DFT-PBEsol predicts that HfSiC2 (P63mc) has an elastic stiffness coefficient c13 of 126.4 GPa, an elastic stiffness coefficient c33 of 263.2 GPa, an elastic stiffness coefficient c44 of 29.05 GPa, a Voigt-Reuss-Hill Poisson ratio ν_VRH of 0.355, a vL (polycrystal) of 5.781 km s⁻¹ and a shear sound speed (polycrystalline) of 2.744 km s⁻¹. MS1 predicts that NaCl (sodium chloride) (P42/mnm, No. 136) has a ΔHf of -1.87 eV atom⁻¹. As measured, NaCl (phase not stated) has a formation enthalpy of -411.2 kJ/mol (standard enthalpy). DFT-HSE06 gives NbPt2Ni (C2/m) a calculated E_gap of 0.00 eV. DFT-r2SCAN predicts that MoP (P-6m2) (+1.5% biaxial strain in the (11-20) plane) has an average DOS within approximately ±0.2 eV of the Fermi level of 0.379 states/eV per atom, an average band velocity magnitude at EF of 6.313 10⁵ m/s, a strain energy Es of 9.540 meV/atom and a mean in-plane stress σ∥ (positive = tensile) of 7.003 GPa. DFT-r2SCAN predicts that TiPdNiGa (F-43m, No. 216) has a volumetric mass density of 8.533 g/cm3, an average nearest-neighbor distance ⟨dNN⟩ of 2.614 angstrom, an a-axis length of 6.037 angstrom and an average of the 8 shortest interatomic distances from the Ga site of 2.614 angstrom. PET-MAD-S 1.6+D3(BJ) (machine-learned potential) predicts that BiSbTe5 (Cm, No. 8) has a volume of 37.4 Å³ per atom. DFT-r2SCAN predicts that InNbCu4 (F-43m) has an a-axis length of 6.964 angstrom, a volumetric mass density of 9.086 g/cm3 and an average nearest-neighbor distance ⟨dNN⟩ of 2.599 angstrom. DFT-HSE06 predicts that TiN (titanium nitride) (P-6m2, No. 187) (in the MoN lattice) has a net spin moment of 0.47 μB/atom. DFT-HSE06 gives Ba2Ni (R-3m) a calculated E_gap of 0.00 eV. PET-MAD-S 1.6 (machine-learned potential) gives LaInF6 (Fm-3m, No. 225) (-1% isotropic strain within the (001) plane) a strain energy Es of 2.865 meV/atom and a mean in-plane stress σ∥ (positive = tensile) of -2.154 GPa. DFT-PBEsol predicts that AlAsTe2 (R3m, No. 160) has a θD from elastic constants of 215.1 K. DFT-r2SCAN gives Cs2KZrOH5 (I4mm, No. 107) (-0.5% uniaxial deformation along [100]) (remark: without LO-TO splitting) a maximum zone-center phonon frequency (no LO-TO splitting) of 1464 cm⁻¹. DFT-r2SCAN gives Ta2TiWSi4 (Pmm2, No. 25) a volumetric mass density of 9.597 g/cm3, an average nearest-neighbor distance ⟨dNN⟩ of 2.612 angstrom, an a-axis length of 3.027 angstrom, a cell parameter along the b axis of 7.976 angstrom and an average of the 12 shortest interatomic distances from the W site of 2.789 angstrom. PBEsol+DMFT predicts that NiPtCuAl (Pmmm) has a long-time d-shell moment in the paramagnet (maximum over sites) of 0.054 Bohr magnetons, a largest equal-time local magnetic moment of any d shell of 0.972 Bohr magnetons and a quasiparticle mass enhancement factor m*/mb of 1.233. DFT-PBEsol predicts that InAl2NAs2 (Imm2, No. 44) (-2.25% biaxial strain in (100), no Poisson relaxation) has a strain energy Es of 13.68 meV/atom and a mean in-plane stress σ∥ (positive = tensile) of -5.212 GPa. MACE-MPA-0 (machine-learned potential) predicts that MoNi2Ru (P4/mmm, No. 123) has a minimum optical phonon frequency ω_min at the Γ point (imaginary modes negative) of 110.0 cm⁻¹. DFT-HSE06 predicts that SrS2 (strontium disulfide) (I4/mcm, No. 140) has a calculated E_gap of 2.37 eV. In the lab, SrS2 (C2/c) shows a band gap of 2.47 eV (nanostructure, diffuse reflectance). DFT-HSE06 gives Cs2AlCl5 (P4/mmm) a ΔHf of -1.94 eV atom⁻¹. r2SCAN+rVV10 gives HgSbP (P3m1, No. 156) a minimum optical phonon frequency ω_min at the Γ point (imaginary modes negative) of 16.52 cm⁻¹. DFT-r2SCAN gives LiBeAs (P63mc, No. 186) a κl,avg (300 K) of 9.127 W/(m K), a phonon thermal conductivity κph in the plane normal to c at 300 K of 9.408 W/(m K), a phonon thermal conductivity along the c-axis at 300 K of 8.566 W/(m K) and a Tr(κL)/3 at 300 K with zero isotopic mass variance of 9.186 W/(m K). DFT-PBEsol predicts that LaRh2Si2N (I4/mmm, No. 139) has a compression modulus of 179 GPa. SevenNet-0 (machine-learned potential) gives NaHS (I4/m) (-2.4% biaxial strain in the (001) plane) a volume of 18.0 Å³ per atom. DFT-r2SCAN predicts that YAl2 (yttrium dialuminide) (P6/mmm, No. 191) (+2% isotropic strain within the (0001) plane) has a volume of 21.4 Å³ per atom. DFT-PBEsol gives orthorhombic tin monosulfide (Pnma, No. 62) (+2.4% biaxial strain in (010), no Poisson relaxation) (remark: doubtful: it relaxed to a cell whose proportions differ from the given one's by over 8%; without LO-TO splitting) a maximum zone-center phonon frequency (no LO-TO splitting) of 272 cm⁻¹. DFT-PBEsol predicts that weberite strontium pyroantimonate (remark: without LO-TO splitting) has a maximum zone-center phonon frequency (no LO-TO splitting) of 744 cm⁻¹. DFT-r2SCAN predicts that TiW2NbSi4 (Pmm2, No. 25) has a volume of 14.9 Å³ per atom. DFT-PBEsol predicts that SrCr2C2 (I4/mmm, No. 139) (+1% biaxial strain in (001), no Poisson relaxation) (remark: without LO-TO splitting) has a maximum zone-center phonon frequency (no LO-TO splitting) of 620 cm⁻¹. DFT-HSE06 gives LiAgAl2Se3Te (P1, No. 1) a calculated E_gap of 2.89 eV. DFT-r2SCAN predicts that In2BiSbSe4 (P2/m, No. 10) (remark: without LO-TO splitting) has a maximum zone-center phonon frequency (no LO-TO splitting) of 136 cm⁻¹. DFT-HSE06 gives AuGaS2 (I-42d, No. 122) a calculated E_gap of 1.05 eV. r2SCAN+D3(BJ)-ATM predicts that Sr2ZnO2Br2 (C2/m) (-0.5% biaxial strain in the (100) plane) has a calculated E_gap of 4.28 eV. DFT (LDA) gives Ba2Cu2MnO2Se2 (I4/mmm, No. 139) (remark: doubtful: it includes the strain energy of another functional's geometry) a ΔHf of -1.49 eV atom⁻¹.